Q: What does HSE06 hybrid DFT give for Fe1 Ge1 Mn1 in Pmmn (+2.4% biaxial strain in the (001) plane, other dimensions held)?
A: The calculated band gap is 0.00 eV.

Q: What does PBEsol+D3 give for As1 In1 Te1 Zn1 in R3m?
A: The calculated band gap is 0.18 eV.

Q: What does HSE06+D3(BJ) give for C15H7Cl2N4O2 in P2_1/c (at 0.5 GPa) (remark: doubtful: the cell isn't fully relaxed)?
A: The calculated band gap is 0.78 eV.

Q: What does HSE06 hybrid DFT give for In5 La1 Li1 in P4/mmm?
A: The calculated band gap is 0.00 eV.

Task: estimate the HSEsol result for B7As3Sb4 in R3 (-3.6% biaxial strain in the (0001) plane, other dimensions held).
Answer: calculated band gap 1.18 eV

Q: What does HSE06 hybrid DFT give for Al1 C2 V4 Zn1 in P-6m2 (+3% uniaxial strain along [1-100], other dimensions held)?
A: The calculated band gap is 0.00 eV.

Task: estimate the DFT (PBEsol) result for In2 K2 S3 Te1 in C2 (+2% biaxial strain in the (010) plane).
Answer: calculated band gap 1.76 eV

Q: What does SCAN give for Pb2 Sn1 Te4 Zn1 in R-3m?
A: The calculated band gap is 0.00 eV.

Q: What does LDA+SOC give for Al6 Ba5 in P-6m2?
A: The calculated band gap is 0.00 eV.

Q: What does DFT (PBEsol) give for Al3 Ga1 P2 Sb2 in Amm2 (-3% uniaxial strain along [001], other dimensions held)?
A: The calculated band gap is 0.43 eV.

Q: What does HISS give for Co3 Lu2 Ni1 Si4 in I2_12_12_1?
A: The calculated band gap is 0.00 eV.

Q: What does r²SCAN+rVV10 give for Br2 Mn1 in C2/m?
A: The calculated band gap is 2.81 eV.
Experimentally, Br2 Mn1 (P-3m1) has a band gap of 4.4 eV (film, 1 layer, 1.7 K, scanning tunnelling spectroscopy).